Computed values

[r2SCAN] intermetallic Zr8Zn (space group I4/mmm) (remark: metallic, and in good metals electrons carry most of the heat): bulk over shear modulus = 2.89, longitudinal sound speed = 4.48 km/s, transverse sound speed = 2.18 km/s, mean sound speed = 2.45 km/s, Debye temperature = 259 K, minimum lattice thermal conductivity = 0.62 W/(m K)
[r2SCAN] Sc8Sb3PTe4 (space group R-3m): reflectance (450 nm) = 35 %, reflectance (550 nm) = 34 %, reflectance (633 nm) = 35 %, reflectance (650 nm) = 35 %
[r2SCAN+rVV10] ZnSb2O3Cl2 (space group Pnma): volume = 18.9 Å³ per atom [experiment: volume 19.29 Å³/atom (298 K, diffraction)]
[r2SCAN] intermetallic Hf6Zn5Ga (space group Immm): electrons per atom (filled shells, Ga 4p) = 2.7, band centre from the Fermi level (filled shells, Ga 4p) = -3.18 eV